Na₂YInO₄ (P2/m, monoclinic) | optB86b-vdW | calculated band gap: 2.56 eV
CaCdHf2O6 (Imm2) | HSE06 | calculated band gap: 4.45 eV
chalcostibite CuSbS₂, under uniaxial strain of +2.4% in the [100] direction | HSE06 | calculated band gap: 1.67 eV [expt.: CuSbS2 (Pnma): optical gap 1.4 eV (taken as an indirect edge, at an unstated temperature, by diffuse reflectance, on a powder)]
orthorhombic BeSiN2 (Pna21), at 2.5 GPa | DD-PBE0 | calculated band gap: 7.11 eV
orthorhombic SiS2 (Ibam), -0.5% uniaxial strain along [100] | DD-RSH-CAM | calculated band gap: 5.02 eV
In₃Al₂As₃Sb₂ (R3m, rhombohedral), biaxially strained by +1.5% in the (101̄0) plane | HSE06 | calculated band gap: 0.00 eV
Ba₂SrO₃ (Immm, orthorhombic), under uniaxial strain of -3% in the [010] direction | DD-r2SCANH | calculated band gap: 4.31 eV
RhNiP (F4̄3m, cubic), at the lattice parameters of CuNiP | PBEsol+DMFT | calculated band gap: 0.00 eV